{"formula": "Hf2BSe", "sg": "P63/mmc", "xc": "HSE12s+SOC", "density of states within about 0.2 eV of the Fermi level [states/eV per atom]": 0.334}
{"formula": "CsAuMgTe₂ (cesium gold magnesium telluride)", "sg": "No. 67", "case": "(010)-plane biaxial strain: +3%, cell clamped out of plane", "xc": "RS-DDH", "calculated band gap [eV]": 3.29}
{"formula": "Ti₂Rh intermetallic", "sg": "No. 139", "case": "-3% [001] uniaxial strain", "xc": "r²SCAN", "lowest optical phonon at the zone centre (negative if imaginary) [cm⁻¹]": 177.5}
{"formula": "Ti₄IrPt intermetallic", "sg": "No. 123", "xc": "r2SCAN-L", "volume [Å³/atom]": 15.7}
{"formula": "Na₂PdC₂ (sodium palladium carbide)", "sg": "No. 164", "case": "-3.6% axial strain along [0001] at fixed cross-section", "xc": "DFT-LDA", "energy relative to the unstrained cell [meV/atom]": 32.09, "uniaxial stress, positive in tension [GPa]": -17.91}
{"formula": "V₂Mo₃ intermetallic", "sg": "No. 166", "xc": "r²SCAN", "lattice constant a [Å]": 4.340, "lattice constant c [Å]": 13.44, "density [g/cm³]": 8.855, "mean distance to the nearest neighbour [Å]": 2.652}
{"formula": "Mg₂HfIn intermetallic", "sg": "No. 12", "xc": "r²SCAN", "calculated band gap [eV]": 0.00}
{"formula": "Ag₂CdGeSe₂S₂", "sg": "No. 5", "xc": "HSE", "remark": "doubtful: it includes the strain energy of another functional's geometry", "energy of formation [eV/atom]": -0.41}
{"formula": "Ca₂SnSb₂ (calcium tin antimonide)", "sg": "No. 71", "xc": "GGA-PBEsol", "elastic Debye temperature [K]": 240.8}
{"formula": "Pd₅Sn intermetallic", "sg": "No. 12", "case": "-1.5% isotropic strain within the (010) plane", "xc": "r²SCAN", "longest distance from Pd to its first shell of neighbours [Å]": 2.855, "strain normal to the (010) plane [%]": 2.091}
{"formula": "SrPdF₆ (strontium palladium fluoride)", "sg": "No. 225", "xc": "DFT-LDA", "remark": "without LO-TO splitting", "top optical phonon [cm-1]": 644}
{"formula": "rhombohedral vanadium sesquioxide", "xc": "r²SCAN", "density [g/cm³]": 4.976, "mean distance to the nearest neighbour [Å]": 1.970, "lattice constant a [Å]": 4.973, "lattice constant c [Å]": 14.01, "mean distance from V to its 6 nearest neighbours [Å]": 2.018, "observed": "density 5.01 g/cm³ (rhombohedral, X-ray density), a = 4.942, c = 13.99 Å (diffraction)"}
{"formula": "Hf₄SnC₂Se", "sg": "No. 187", "xc": "HSE", "energy of formation [eV/atom]": -1.08}
{"formula": "BeMgSn2As4", "sg": "I-42m", "xc": "GGA-PBEsol", "lowest optical phonon at the zone centre (negative if imaginary) [cm⁻¹]": 68.22}
{"formula": "RbKZn2P2", "sg": "P-3m1", "xc": "HSE", "energy of formation [eV/atom]": -0.49}
{"formula": "Cs₂Na₂SeTe", "sg": "No. 99", "xc": "r2SCAN0", "calculated band gap [eV]": 3.83}
{"formula": "CaMn₂P₂ (calcium manganese phosphide)", "sg": "No. 164", "xc": "SevenNet-l3i5 (machine-learned potential)", "lowest optical phonon at the zone centre (negative if imaginary) [cm⁻¹]": 134.7}
{"formula": "Cu₂B₂SSe₃", "sg": "No. 5", "xc": "GGA-PBEsol", "calculated band gap [eV]": 1.30}
{"formula": "stannane", "sg": "No. 15", "case": "at 3 GPa", "xc": "DFT-LDA", "remark": "doubtful: it relaxed to a cell whose proportions differ from the given one's by over 8%", "calculated band gap [eV]": 2.45}
{"formula": "Ta₃WCo₂ intermetallic", "sg": "No. 42", "xc": "EAM (force field)", "remark": "without LO-TO splitting", "top optical phonon [cm-1]": 315}
{"formula": "Cu₂CdSnSeSTe₂", "sg": "No. 8", "xc": "r²SCAN", "volume [Å³/atom]": 26.4}
{"formula": "HfCu4Zn", "sg": "F-43m", "xc": "PBEsol+SOC", "volume [Å³/atom]": 13.2}
{"formula": "nitrogen", "sg": "No. 136", "case": "at 2 GPa", "xc": "CHGNet 0.3.0+D3(BJ) (machine-learned potential)", "lowest optical phonon at the zone centre (negative if imaginary) [cm⁻¹]": -46.98}
{"formula": "Y₂CoGa₃ intermetallic", "sg": "No. 8", "case": "same cell size and shape as Y₂CoSn₃", "xc": "r²SCAN", "mean distance to the nearest neighbour [Å]": 2.676, "mean distance from the Ga site to its first shell of neighbours [Å]": 2.513}
{"formula": "CsLaTe₂ (cesium lanthanum telluride)", "sg": "No. 160", "case": "+1.2% [11-20] uniaxial strain", "xc": "MACE-MPA-0+D3(BJ) (machine-learned potential)", "energy relative to the unstrained cell [meV/atom]": 0.690, "uniaxial stress, positive in tension [GPa]": 0.434}
{"formula": "RbScO₂ (rubidium scandium oxide)", "sg": "No. 194", "case": "+1% [1-100] uniaxial strain", "xc": "MS0", "energy relative to the unstrained cell [meV/atom]": 0.769, "uniaxial stress, positive in tension [GPa]": 2.016}
{"formula": "Hf₂NbSn intermetallic", "sg": "No. 123", "xc": "rVV10", "volume [Å³/atom]": 21.4}
{"formula": "NbNi₃ intermetallic", "sg": "No. 194", "xc": "MACE-MPA-0 (machine-learned potential)", "elastic constant C44 [GPa]": 88.73, "Poisson's ratio (Hill average)": 0.314, "longitudinal speed of sound in a polycrystal [km/s]": 6.276, "transverse speed of sound in a polycrystal [km/s]": 3.268, "elastic Debye temperature [K]": 469.9}
{"formula": "GaAl₃N₂P₂", "sg": "No. 156", "case": "+3% isotropic strain within the (0001) plane", "xc": "GGA-PBEsol", "remark": "without LO-TO splitting", "top optical phonon [cm-1]": 675}
{"formula": "W₄TiC₅ (tungsten titanium carbide)", "sg": "No. 38", "xc": "r2SCAN+SOC", "volume [Å³/atom]": 10.5}
{"formula": "AgAlO2", "sg": "Pna21", "case": "+3% uniaxial strain along [001]", "xc": "r²SCAN", "longest distance from O to its first shell of neighbours [Å]": 1.768, "mean transverse strain [%]": -1.130}
{"formula": "NbMoSe₃Te", "sg": "No. 156", "xc": "HISS+SOC", "density of states within about 0.2 eV of the Fermi level [states/eV per atom]": 0.365}